Calculated properties

formula & symmetry & method & result & expt. \\
\hline
K2Ti5Se8 & P2/m & r2SCAN & volume 22.2 A^3/atom & - \\
CuCoAuSe$_{3}$ & P2/m & r²SCAN+rVV10 & volume 20.8 A^3/atom & - \\
MnCo$_{3}$ & Fm-3m & r2SCAN & total magnetic moment per atom 2.27 μB per atom & Co0.75Mn0.25 (alloy, Fm-3m): saturation moment per atom 0.5 μB (magnetisation) \\
Li$_{6}$Ni$_{2}$CuN$_{3}$ & C2/m & r²SCAN+DMFT at 600 K with a fixed double counting & relative DMFT spectral weight of the magnetic ions at the poorer gap edge (taken as 0 for no gap or a gap set by a wide band) 0.00 % & - \\
Al$_{3}$CrO$_{6}$ & R3 & r²SCAN+U & formation enthalpy -3.13 eV per atom & - \\
PtSnS$_{2}$ & Cmcm & r²SCAN+rVV10 & total magnetic moment per atom 0.00 μB per atom & - \\
BaIn$_{2}$ZrSe$_{6}$ & C2/c & r2SCAN & total magnetic moment per atom 0.00 μB per atom & - \\
BaHfWO$_{6}$ & P-1 & r2SCAN & computed band gap 2.63 eV & - \\
Fe3Pt & Pm-3n & r2SCAN & volume 13.2 A^3/atom & Fe3Pt (Pm-3m): volume 12.97 Å³/atom (diffraction) \\
Ca$_{3}$Pm$_{3}$Tl$_{2}$ON & R3m & r²SCAN+rVV10 & volumetric mass density 7.02 g/cm^3; energy above the lowest-energy combination of other phases 28 meV/atom; density of states at the Fermi level 0.13 per eV per atom & - \\
LaY2GaO6 & P1 & r2SCAN & volume 14.1 A^3/atom & - \\
Ag$_{2}$Ir$_{2}$O$_{5}$ & Cmc2$_{1}$ & r2SCAN & largest site-resolved magnetic moment 0.40 μB; magnetization 0.08 T; spin polarization ratio at the Fermi energy (absolute value) 19 %; energy of the lowest non-ferromagnetic order relative to the ferromagnetic state 4 meV per magnetic atom & - \\
Fe$_{5}$B$_{3}$ & I4/mcm & r2SCAN & total magnetic moment per atom 1.45 μB per atom & - \\
Th$_{3}$CdAs$_{2}$ & Cmcm & r²SCAN+rVV10 & volume 27.7 A^3/atom & - \\
Li2NiMn(PO4)2 & P21/m & r²SCAN+U & shear modulus 55 GPa; E-modulus 140 GPa & - \\
ZnVN$_{2}$ & Pna2$_{1}$ & r2SCAN & formation enthalpy -0.68 eV per atom & - \\